RuTi3 (Pm-3n, No. 223) by DFT-r2SCAN -> average volume per atom 15.6 Å3/atom
Zn2HgTe3 (P1), -1.2% uniaxial strain along [001] by DFT-HSE06 -> average volume per atom 27.8 Å3/atom
Ti2ZrAl4O12 (R-3, No. 148), uniaxial [11-20] strain of +3% by DFT-PBEsol -> average volume per atom 9.9 Å3/atom
Ba4Pd4Li3CuZn4 (R3m) by DFT-HSE06 -> average volume per atom 24.7 Å3/atom
FeMnGe (Pmmn, No. 59), (001)-plane biaxial strain: +0.8% by DFT-r2SCAN -> average volume per atom 13.5 Å3/atom
Ni7Fe6Pt (P4/mmm, No. 123) by PET-OMat-S (machine-learned potential) -> average volume per atom 11.6 Å3/atom
Nb2VSi2C5 (P3m1, No. 156) by DFT-r2SCAN -> average volume per atom 12.1 Å3/atom
ScCu2Co (P4/mmm) by SevenNet-l3i5 (machine-learned potential) -> average volume per atom 13.6 Å3/atom
β-MoGe2 (I4/mmm), +1.2% biaxial strain in the (100) plane by WC -> average volume per atom 15.2 Å3/atom; vs observed: unstrained MoGe2 (Pnma): volume 15.65 Å³/atom (diffraction)
CoFe14Mn (Cmmm, No. 65), uniaxial [100] strain of -0.5% by PET-OMat-S (machine-learned potential) -> average volume per atom 11.4 Å3/atom
InGa2B2Bi5 (R3m, No. 160), (0001)-plane biaxial strain: +1.2% by DFT-r2SCAN -> average volume per atom 29.2 Å3/atom
B2 AlIr, (111)-plane biaxial strain: -0.75% by DFT-HSE06 -> average volume per atom 13.2 Å3/atom
C10H6N4O4 (Fmmm, No. 69), under an applied pressure of 1.5 GPa by r2SCAN+D3(BJ) -> average volume per atom 8.8 Å3/atom; vs observed: C10H6N4O4 (Fmmm) at ambient pressure: volume 9.86 Å³/atom (293 K, diffraction)
Cd3S2Te (Cc, No. 9) by Stillinger-Weber (force field) -> average volume per atom 27.6 Å3/atom
Cu3Nb (Fm-3m, No. 225) by PET-MAD-S 1.6 (machine-learned potential) -> average volume per atom 13.2 Å3/atom
Sc2Se2Te (Immm, No. 71) by DFT-HSE06 -> average volume per atom 27.0 Å3/atom
In4Fe (Im-3m, No. 229) by DFT-PBEsol -> average volume per atom 22.5 Å3/atom
TiBiO3 (Pm-3m) by DFT-r2SCAN -> average volume per atom 12.2 Å3/atom
Al2CuO4 spinel by DFT-PBEsol -> average volume per atom 9.4 Å3/atom; vs observed: volume 9.40 Å³/atom (diffraction)
MgZrTe2 (P63/mmc) by DFT-r2SCAN -> average volume per atom 25.3 Å3/atom
ScHf5N6 (C2/m), at 4 GPa by DFT-PBEsol -> average volume per atom 11.1 Å3/atom
ZnAu6V (P4/mmm, No. 123) by MACE-MPA-0 (machine-learned potential) -> average volume per atom 17.3 Å3/atom
MoNb4Ge3 (I4/mcm, No. 140) by r2SCAN+SOC -> average volume per atom 16.3 Å3/atom
CSe2 (P63/mmc, No. 194) by r2SCAN+rVV10 -> average volume per atom 16.5 Å3/atom